Simulation summary

rSCAN run on AgCd2GaSe4 (space group I-42m) (remark: doubtful: it includes the strain energy of another functional's geometry) finished: formation enthalpy = -0.64 eV/atom
r²SCAN+D3(BJ)-ATM run on Ba2La2O2SeS2 (space group C2/m) (remark: doubtful: it includes the strain energy of another functional's geometry) finished: ΔE_mix vs. C2/m Ba2La2O2S3 and C2/m Ba2La2O2Se3 = 20.11 meV atom⁻¹
rSCAN run on YSc2AlN4 (space group Cmmm), biaxially strained by +2.4% in the (010) plane finished: atomic volume = 11.7 Å³/atom
DFT-PBEsol run on InBNP (space group P3m1), at 5 GPa finished: atomic volume = 13.2 Å³/atom
DFT (LDA) run on YLu5WO12 (space group P1) (remark: doubtful: it includes the strain energy of another functional's geometry) finished: formation enthalpy = -3.71 eV/atom
DFT-PBEsol run on CsYSe2 (space group R-3m) finished: formation enthalpy = -1.76 eV/atom
DFT (r2SCAN) run on Cd3MgSe3Te (space group P3m1) finished: volumetric mass density = 5.035 g/cm³, mean nearest-neighbor separation = 2.650 Å, length of lattice vector a = 4.395 Å, c-axis lattice parameter = 14.31 Å, avg. NN distance at the Mg site (4 neighbors) = 2.701 Å
hybrid DFT (HSE06) run on Li4SrSb2 (space group R-3m) finished: formation enthalpy = -0.89 eV/atom
evGW@r²SCAN run on orthorhombic BaSi2, biaxially strained by +1.6% in the (010) plane finished: calculated lowest direct band-gap energy E_dir = 1.733 eV; vs experiment: BaSi2 (Pnma): smallest direct gap 1.39 eV (film, 500 nm, 295 K, direct absorption edge from photocurrent spectrum)
DFT-PBEsol run on OsTlCl6 (space group R-3m) finished: net magnetic moment μ = 0.00 μB per atom
hybrid DFT (HSE06) run on NbVAu2 (space group P4/mmm), biaxially strained by -0.75% in the (110) plane finished: wavenumber of the lowest-lying optical phonon at the Brillouin zone centre (negative if imaginary) = 75.73 cm-1
r²SCAN+D3(BJ) run on ordered In0.25Al0.75S (space group P6_3mc) finished: atomic volume = 22.8 Å³/atom
DFT-PBEsol run on CsRb2InBr4 (space group P2/m), +3.6% uniaxial strain along [010], other dimensions held finished: calculated bandgap = 3.01 eV
SevenNet-l3i5 (machine-learned potential) run on W4Cr (space group I4/m) (remark: without LO-TO splitting) finished: highest Γ-point phonon frequency = 230 cm-1
DFT (LDA) run on ZnNbPt2 (space group P4/mmm) finished: average DOS within approximately ±0.2 eV of the Fermi level = 0.368 states/eV per atom, modulus of rigidity (Hill average) = 104.0 GPa, Young's modulus (Voigt–Reuss–Hill average) = 272.5 GPa, single-crystal elastic constant C11 = 407.3 GPa, single-crystal elastic constant C12 = 119.5 GPa, single-crystal elastic constant C13 = 195.5 GPa
r²SCAN+SOC run on TiMo3B4 (space group Pmm2) finished: average DOS within approximately ±0.2 eV of the Fermi level = 0.361 states/eV per atom
r²SCAN+D3(BJ) run on Y4BiP2Se (space group P2/m) finished: average DOS within approximately ±0.2 eV of the Fermi level = 0.258 states/eV per atom
hybrid DFT (HSE06) run on V3Zn6Al2Ga (space group C2/m), external pressure of 2 GPa finished: calculated bandgap = 0.00 eV
PET-OMat-S (machine-learned potential) run on Pd2AgSn (space group P4/mmm) (remark: without LO-TO splitting) finished: highest Γ-point phonon frequency = 152 cm-1
PET-OMat-S (machine-learned potential) run on Ti4RuAlC2 (space group P-6m2) finished: single-crystal elastic constant C44 = 39.15 GPa, ν_VRH = 0.314, v_L (polycrystal) = 6.872 km/s, polycrystalline shear wave velocity = 3.579 km/s, Debye temperature from elastic constants = 502.4 K
hybrid DFT (HSE06) run on RuRh3 (space group Cmmm) finished: average DOS within approximately ±0.2 eV of the Fermi level = 0.837 states/eV per atom, Fermi-surface average of v_F = 6.617 10⁵ m/s, modulus of rigidity (Hill average) = 198.0 GPa, Young's modulus (Voigt–Reuss–Hill average) = 490.2 GPa, ν_VRH = 0.238, v_L (polycrystal) = 6.736 km/s
DFT (LDA) run on La2AgCu (space group Amm2) finished: formation enthalpy = -0.14 eV/atom
PET-OMat-S+D3(BJ) (machine-learned potential) run on Al2BAs2Sb (space group Imm2) finished: B_0 = 80 GPa
rVV10 run on GeH3Cl (space group Cmc2_1), external pressure of 6 GPa (remark: without LO-TO splitting) finished: highest Γ-point phonon frequency = 2228 cm-1